DFT results

| Crystal | Symmetry | Case | Method | Result | expt. |
|---|---|---|---|---|---|
| FeLuNiO4 | R3m, rhombohedral | - | PET-OMat-S (machine-learned potential) | elastic stiffness constant C44 67.21 GPa | - |
| GeLi2MoS6 | R-3, rhombohedral | - | PET-MAD-S 1.6 (machine-learned potential) | elastic stiffness constant C44 26.97 GPa; νH 0.278; longitudinal acoustic velocity (polycrystalline average) 5.251 km/s; S-wave velocity of the polycrystalline material 2.910 km/s; Debye temperature from elastic constants 370.9 K | - |
| CoNiSi6Ti | P3m1, trigonal | - | PET-OMat-S (machine-learned potential) | elastic stiffness constant C44 87.31 GPa | - |
| wurtzite HgS | - | wurtzite starting geometry | PBEsol | elastic stiffness constant C44 13.19 GPa; E − E(P63mc, form 1) 0.83 meV/atom; νH 0.379; longitudinal acoustic velocity (polycrystalline average) 3.264 km/s; S-wave velocity of the polycrystalline material 1.440 km/s; Debye temperature from elastic constants 164.3 K | HgS (cinnabar, P3121): longitudinal speed of sound 2.4 km/s, transverse speed of sound 1.27 km/s; HgS (phase not stated): Debye temperature 152 K (calorimetric, extrapolated to 0 K) |
| BGaP2 | R3m, rhombohedral | - | PET-OMat-S (machine-learned potential) | elastic stiffness constant C44 67.46 GPa; νH 0.218; hardness (Vickers, empirical estimate) 10.94 GPa; longitudinal acoustic velocity (polycrystalline average) 7.386 km/s; S-wave velocity of the polycrystalline material 4.435 km/s; Debye temperature from elastic constants 578.9 K | - |
| Mg2AuAgZn2 | P-6m2 | - | SevenNet-l3i5 (machine-learned potential) | elastic stiffness constant C44 5.79 GPa; νH 0.424; longitudinal acoustic velocity (polycrystalline average) 3.248 km/s; S-wave velocity of the polycrystalline material 1.177 km/s; Debye temperature from elastic constants 152.0 K | - |
| Bi2TeO6 | R-3 | - | MACE-MPA-0 (machine-learned potential) | elastic stiffness constant C44 21.53 GPa; νH 0.254; longitudinal acoustic velocity (polycrystalline average) 2.414 km/s; S-wave velocity of the polycrystalline material 1.386 km/s; Debye temperature from elastic constants 180.3 K | - |
| Ru | Fm-3m, cubic | - | PBE | elastic stiffness constant C44 244.1 GPa; νH 0.255; longitudinal acoustic velocity (polycrystalline average) 6.771 km/s; S-wave velocity of the polycrystalline material 3.885 km/s; Debye temperature from elastic constants 534.4 K | Ru (hcp, P63/mmc): Poisson's ratio 0.251, longitudinal speed of sound 6.53 km/s (293 K), transverse speed of sound 3740 m/s; Ru (hexagonal, P63/mmc): Debye temperature 600 K |
| C4NbSi3 | P3m1, trigonal | - | PET-OMat-S (machine-learned potential) | elastic stiffness constant C44 58.87 GPa; νH 0.274; longitudinal acoustic velocity (polycrystalline average) 9.047 km/s; S-wave velocity of the polycrystalline material 5.049 km/s; Debye temperature from elastic constants 742.1 K | - |
| Ga2O6ScTi | R3, rhombohedral | - | SevenNet-l3i5 (machine-learned potential) | elastic stiffness constant C44 54.55 GPa; νH 0.342; longitudinal acoustic velocity (polycrystalline average) 7.040 km/s; S-wave velocity of the polycrystalline material 3.450 km/s; Debye temperature from elastic constants 522.4 K | - |
| Ag4Li2O3 | P-3m1, trigonal | - | SevenNet-0 (machine-learned potential) | elastic stiffness constant C44 11.22 GPa | - |
| Pt | Fm-3m | - | LDA | elastic stiffness constant C44 90.61 GPa; νH 0.402; longitudinal acoustic velocity (polycrystalline average) 4.262 km/s; S-wave velocity of the polycrystalline material 1.725 km/s; Debye temperature from elastic constants 237.0 K | C44 77 GPa (extrapolated to 0 K), Poisson's ratio 0.395 (fcc), longitudinal speed of sound 3.96 km/s (polycrystal, 293 K), transverse speed of sound 1730 m/s (293 K), Debye temperature 240 K (low-temperature value) |